Simulation summary

| formula | space group | theory | θ_Debye [K] | measured |
|---|---|---|---|---|
| TiRh3 | Pm-3m | PBE0 | 536 | Debye temperature 526 K (calorimetric) |
| V₂CAs MAX phase | - | HSE06 | 677 | Debye temperature 444 K (211 MAX phase, calorimetric) |
| delta-VN | - | PBE0 | 911 | Debye temperature 420 K (B1, calorimetric, computed per mole of metal atoms, not per mole of all atoms, low-temperature specific heat) |
| hexagonal Al₃Pd₂Sm | P6/mmm | HSE06+D3 | 416 | - |
| ZnTe | F-43m | HSE06+D3 | 228 | Debye temperature 225 K (from low-temperature elastic constants, on a single crystal) |
| rhombohedral B₆P | R3̄m | B3LYP | 1409 | Debye temperature 1160 K (boron carbide type, from elastic constants, sound velocities) |
| LaNiC2 | Amm2 | HSEsol | 511 | Debye temperature 450 K (orthorhombic Amm2, ceramic, calorimetric, specific heat) |
| Ti2AlC MAX phase | P63/mmc | r²SCANh | 767 | Debye temperature 732 K (polycrystal, from elastic constants, ultrasonic speeds of sound) |
| tephroite (Mn₂SiO₄) | - | r²SCAN0 | 548 | Debye temperature 535 K (300 K, from elastic constants) |
| naquite (FeSi) | - | r²SCAN0 | 631 | Debye temperature 520 K |
| pyrite FeS2 | Pa-3 | r²SCAN0 | 717 | Debye temperature 645 K (pyrite, calorimetric) |
| tetragonal CuBiOSe | P4/nmm | r²SCAN0 | 269 | Debye temperature 243 K (298 K, from elastic constants) |
| hcp Hf | P63/mmc | B3LYP | 265 | Debye temperature 256 K (hcp (α), 0 K) |
| FeSi-type GaPd | - | PBE0 | 319 | - |
| SmCrO3 | Pnma | B3LYP | 548 | - |
| Li2MoO4 | R-3 | HSE06 | 356 | - |